DFT results

ScSbS (space group P4/nmm, No. 129) was studied in WC, where its calculated band-gap energy equals 0.00 eV. SbAl2NAs2 (space group Imm2) (on the lattice of SbGa2NAs2) was studied in GAM, where its calculated band-gap energy equals 0.00 eV. ZrIr₂Co intermetallic (space group P4/mmm, No. 123) was studied in DFT (LDA), where its calculated band-gap energy equals 0.00 eV. Within DFT-HSE06, K₂ZrTiO₆ (potassium zirconium titanium oxide) (space group Cm, No. 8) ([100] axis strained uniaxially by +1.6%) is found to have a calculated band-gap energy of 3.84 eV. MgTaCu₄ intermetallic (space group F4̄3m, No. 216) (biaxially strained by +1.5% in the (001) plane) was studied in DFT-HSE06, where its calculated band-gap energy equals 0.00 eV. Within SG4, Ba₂CuPd₃Zn₄ intermetallic (space group C222, No. 21) ([100] axis strained uniaxially by +1%) is found to have a calculated band-gap energy of 0.00 eV. Within MS-B86bl, TiCrAs₂ (titanium chromium arsenide) (space group Pmc2₁, No. 26) is found to have a calculated band-gap energy of 0.00 eV. Within optB88-vdW, Sr₂Cu₂Al intermetallic (space group R3̄m, No. 166) (biaxially strained by +2.4% in the (0001) plane) is found to have a calculated band-gap energy of 0.00 eV. Within LAK, PdAuAl₂ intermetallic (space group P3̄m1, No. 164) is found to have a calculated band-gap energy of 0.00 eV. MnS₂ (manganese sulfide) (space group Fmm2, No. 42) was studied in PBEsol+DMFT, where its calculated band-gap energy equals 0.00 eV. Experiment gives MnS2 (Pa-3) a band gap of 2.0 eV (approximate value quoted from Zhou et al.). Within DFT-HSE06, La₃AuN₃ (lanthanum gold nitride) (space group P4/mmm, No. 123) ([100] axis strained uniaxially by +1.5%) is found to have a calculated band-gap energy of 0.00 eV. Mo4AuGeC2 (space group P-6m2) was studied in WC, where its calculated band-gap energy equals 0.00 eV.